Computed values

Zn₂Sn₃Ta₂O₁₃ [P1̄]
functional: DD-r2SCANH with spin-orbit coupling
calculated bandgap: 4.95 eV

CaAl4O7 [C2/c]
functional: HSE06 hybrid DFT
calculated bandgap: 5.83 eV

Al2Se3 [Imm2]
functional: HSE06 hybrid DFT
calculated bandgap: 2.46 eV
expt.: Al2Se3 (defect wurtzite, P63mc): band gap = 3.1 eV (300 K)

MoO₂ [I4/m]
functional: r2SCAN meta-GGA
calculated bandgap: 0.57 eV

KBeSiH5 [C2/m]
functional: GW (G₀W₀@r2SCAN)
calculated bandgap: 5.61 eV

CsIr₄Ga₃ [P4/mmm]
functional: r2SCAN+rVV10
calculated bandgap: 0.00 eV

KAc3GeTe3 [I4132]
functional: r2SCAN+rVV10
calculated bandgap: 0.58 eV

AgAl₅Te₈ [P4̄2m]
functional: HSE06 hybrid DFT
calculated bandgap: 1.64 eV

MgSe [Cmc2₁]
functional: HSE06 hybrid DFT
calculated bandgap: 3.00 eV
expt.: MgSe (zinc blende, F-43m): band gap = 4.05 eV (300 K)

Be₃B₇N₇Te₃ [P3̄]
functional: G0W0 with spin-orbit coupling
calculated bandgap: 2.95 eV

Ti5Fe2Ru8Sn2Si3 [R-3m]
functional: HSE06 hybrid DFT
calculated bandgap: 0.16 eV

Tl₂GeO₃ [Cc]
functional: HSE06 hybrid DFT
calculated bandgap: 3.17 eV

Y2BiScO6 [R-3]
functional: DD-RSH-CAM with spin-orbit coupling
calculated bandgap: 4.83 eV

LiBaSb [P6₃/mmc]
functional: r2SCAN meta-GGA
calculated bandgap: 1.10 eV

2H ε-GaSe
functional: G0W0 with spin-orbit coupling
calculated bandgap: 1.88 eV
expt.: band gap = 1.98 eV (modulated reflectance at room temperature)

SrLaO₂(O₂) [Cm]
functional: HSE06 hybrid DFT
calculated bandgap: 1.76 eV

Na₇Be₈GaCmO₄(AsO₄)₇ [C2]
functional: PBE0
calculated bandgap: 5.96 eV

ScHf₂NbC₃N [Pmma]
functional: r2SCAN meta-GGA
calculated bandgap: 0.00 eV

Ba₂PdO₃ [Immm]
functional: DD-r2SCANH with spin-orbit coupling
calculated bandgap: 2.09 eV

Ca₁₆CeSi₇O₃₂ [Pm]
functional: PBE0
calculated bandgap: 5.03 eV

RbCu₂NbSe₂S₂ [P4̄]
functional: r2SCAN+rVV10
calculated bandgap: 1.90 eV

Ge₂ClF₃ [P2₁2₁2₁]
functional: HSE06 hybrid DFT
calculated bandgap: 5.04 eV

InGa₃(BO₃)₄ [R3̄]
functional: HSE06 hybrid DFT
calculated bandgap: 5.85 eV

Cd₂Al₄Cr₃Te₁₂ [P3̄m1]
functional: r2SCAN+rVV10
calculated bandgap: 0.00 eV